Simulation summary

At the r2SCAN level, the AgAu3(11-20) surface in #187 (t_film = 4.3 Å) (remark: doubtful) shows an electron work function of 5.1 eV. According to SCAN+rVV10, a neutral H interstitial in YPdAl5 in P4/mmm (28-atom cell) has an electronic DOS in a window of about ±0.4 eV centered on the Fermi energy of 0.275 states/eV per atom. According to r2SCAN+D3(BJ)-ATM, the (110) surface of TiV2 in I4/mmm (10.7 Å film) has a surface formation energy of 2.7 J m-2. According to r2SCAN+SOC, substitutional silicon on the carbon site (site 2 of 2) in MoTiC2 in #160 (doped with 7.14% silicon) has an electronic DOS in a window of about ±0.4 eV centered on the Fermi energy of 0.127 states/eV per atom. At the PBEsol level, Al3GaIn2P6 in #6 shows a calculated width of the largest electronic gap close to E_F of 1.409 eV and a calculated ε(lowest unoccupied) − ε(highest occupied) of 1.409 eV. At the PBEsol level, a (10-10) film of Ba2LaAg6 (about 7 Å thick ({11-20} on the underlying hexagonal axes), with Au for the outermost Ag) shows a mean nearest-neighbour distance of 2.876 Å, a geometric thickness (center to center of the outermost atoms) of 4.714 Å and a nearest-neighbour distance from a substitution site to the rest of the slab of 2.664 Å. At the PBEsol level, the NbTa2Si2(100) surface in #127 (t_film = 10.0 Å) shows an electron work function of 4.5 eV. According to EAM (force field), D022 Ni3Ta in #139 has a cell volume per atom of 12 Å3/atom. Measurements on Ni3Ta (I4/mmm) find a volume of 12.26 Å³/atom (diffraction). At the r2SCAN level, a neutral lanthanum self-interstitial in Pd2Pt6La2P in #8 (33-atom cell, μ_i = μ_i(pure element)) (remark: doubtful: the cell, or its vacuum, may be too small for this result) shows an E_form of 1.7 eV. According to rSCAN, substitutional zinc on the molybdenum site (site 1 of 2) in MoN in #194 (doped with 25% zinc) has an electronic DOS in a window of about ±0.4 eV centered on the Fermi energy of 0.254 states/eV per atom. At the PBEsol level, Ga2Co in #139 shows a stiffness matrix element C33 of 212.2 GPa, a stiffness matrix element C44 of 68.96 GPa, a Poisson's ratio (Voigt–Reuss–Hill average) of 0.296, a speed of sound (longitudinal, polycrystalline) of 5.326 km/s, a polycrystalline transverse sound velocity of 2.869 km/s and a Debye characteristic temperature from elastic data of 390.6 K. At the SevenNet-l3i5+D3(BJ) (machine-learned potential) level, ordered GeS0.5Se1.5 in #8 (remark: doubtful: it relaxed to a cell whose proportions differ from the given one's by over 8%) shows a formation energy per atom of -0.2 eV atom⁻¹. At the LDA level, BiMg7Te8 in #8 (closely spaced impurity pair) shows a calculated width of the largest electronic gap close to E_F of 0.727 eV and a calculated ε(lowest unoccupied) − ε(highest occupied) of 0.727 eV. According to r2SCAN, FeIr2Co4 in Amm2 has a density of 13.19 g/cc, a mean nearest-neighbour distance of 2.505 Å, a unit-cell edge length a of 3.697 Å, a lattice parameter b of 3.682 Å, a c-axis length of 25.01 Å and an average distance between Ir and its 12 nearest neighbours of 2.628 Å. At the HSE06 level, a neutral Te vacancy (site 1 of 2) in Cd2Hg2SeTe3 in Pmm2 (32-atom cell) shows a mean outward NN displacement Δr around the defect of -0.092 Å and a max. displacement of host atoms of 0.906 Å. At the HSE06 level, substitutional bromine on the iodine site in RbH2SeI in #51 (sublattice concentration 1/8) shows a calculated width of the largest electronic gap close to E_F of 4.497 eV and a calculated ε(lowest unoccupied) − ε(highest occupied) of 4.497 eV. At the r2SCAN level, In4AgZr5 in #123 shows a unit-cell edge length a of 3.138 Å, a c-axis length of 21.80 Å, a density of 7.912 g/cc, a mean nearest-neighbour distance of 3.093 Å and a shortest interatomic distance of 3.002 Å. At the PBEsol+SOC level, the (110) surface of CoPt3 in Pmmm (8.8 Å film) shows an electron work function of 5.5 eV. At the HSE06 level, substitutional arsenic on the tellurium site (site 3 of 3) in a sheet of ScSb5Se6Te3 (sublattice concentration 1/9) shows a calculated width of the largest electronic gap close to E_F of 1.254 eV and a calculated ε(lowest unoccupied) − ε(highest occupied) of 0.000 eV. According to PET-OMat-S (machine-learned potential), the Zn2PdZr3(110) surface in #123 (t_film = 9.4 Å) has a surface formation energy of 1.4 J m-2. According to HSE06, a neutral Pb-on-U antisite in AuCu3-type UPb3 in Pm-3m (32-atom cell, U-rich) (remark: not the ground state; doubtful: it includes the strain energy of another functional's geometry) has an E_form of 1.8 eV. At the vdW-DF-cx level, neutral antisite sulfur on the bismuth sublattice in BiSrBS4 in #2 (28 atoms/cell) shows a calculated width of the largest electronic gap close to E_F of 0.999 eV and a calculated ε(lowest unoccupied) − ε(highest occupied) of 0.190 eV. According to HISS, the (100) surface of ScFe4As2 in P42/mnm (10.4 Å film) has a net magnetic moment μ of 1.5 μB per atom. According to r2SCAN, the Al2Zn2Ca(100) surface in #139 (t_film = 4.1 Å) has a calculated bandgap of 0.0 eV. According to PET-OMat-S (machine-learned potential), substitutional niobium on the molybdenum site (next to 8 Mo and 4 Ni) in CuNiPtMo9 in #99 (sublattice concentration 1/36) has a substitution energy of 0.0 eV. At the HSE06 level, substitutional zinc on the aluminum site (next to 2 Ag and 10 Al) in Al7Ag in #225 (sublattice concentration 1/28) shows an electronic DOS in a window of about ±0.4 eV centered on the Fermi energy of 0.326 states/eV per atom. At the r2SCAN level, substitutional cadmium on the copper site in Cu2LuO4 in #88 (sublattice concentration 1/8) (remark: doubtful: the cells may differ in a second way, such as a distortion that only some of them made, so their differences needn't come from the stated change) shows a substitution energy of -0.2 eV. At the PET-OMAD-S (machine-learned potential) level, substitutional gold on the palladium site (site 1 of 3) in ZnPd4Sr2P3 in #21 (sublattice concentration 1/12) shows a substitution energy of 0.7 eV. At the r2SCAN level, Zn3AuPd5Mg3 in #44 shows a polycrystalline transverse sound velocity of 2.349 km/s and a Debye characteristic temperature from elastic data of 318.1 K. At the rev-vdW-DF2 level, PtPd3Te8 in C2/m shows an electronic DOS in a window of about ±0.4 eV centered on the Fermi energy of 0.486 states/eV per atom. At the HSE06 level, Sn3Pd2RhY2La in #38 shows an electronic DOS in a window of about ±0.2 eV centered on the Fermi energy of 0.352 states/eV per atom. According to MS0, substitutional thallium on the aluminum site in Al2Sr3Ge4 in #12 (sublattice concentration 1/6) (remark: doubtful: it includes the strain energy of another functional's geometry) has a substitution energy of 0.7 eV.